DFT results

Task: estimate the vdW-DF-C09 result for ordered InSe₀.₅S₀.₅ (P3m1).
Answer: reciprocal of the direction-averaged inverse hole effective mass 0.151 m0

As measured, LaAlO3 (R-3c) has a band gap of 5.6 eV (single crystal, optical measurement).
Task: estimate the GGA-PBE result for LaAlO3 (Imma).
Answer: theoretical band-gap energy 3.82 eV

Q: What does GGA-PBE give for TiSiO₄(100) (Cmmm) (film thickness 9.4 Å) (remark: doubtful: it includes the strain energy of another functional's geometry)?
A: The surface energy is 0.71 J m⁻².

Task: estimate the GGA-PBE result for the (001) surface of MoCr2Ge6 (C222) (13.4 Å film) (remark: doubtful).
Answer: surface energy 1.15 J m⁻²

Q: What does HSE give for a Cu_Mg center in MgPbO₃ (R3c) (1 out of 8) (remark: doubtful: the moment doesn't fit the electron count, so bands are partly filled on this k-mesh)?
A: The theoretical maximum bandgap in the neighbourhood of the Fermi energy is 1.716 eV, the theoretical energy separation between the highest filled and lowest empty states is 0.000 eV, the total spin magnetic moment of the cell is 1.25 μB and the largest single-site spin moment (m_max) is 0.842 μB.

Task: estimate the PBE+D3(BJ) result for VHfS₄ (P2/m).
Answer: net magnetic moment μ 0.17 μB/atom

Q: What does GGA-PBE give for GeSiCSn (P3m1)?
A: The enthalpy of formation is 0.41 eV/atom.

Q: What does HSE06@PBE give for a Va_S⁰ center (next to 2 Bi and 1 Sb) in a sheet of BiSb₃S₃Te₃ (20-atom simulation cell) (remark: doubtful)?
A: The IP is 5.08 eV.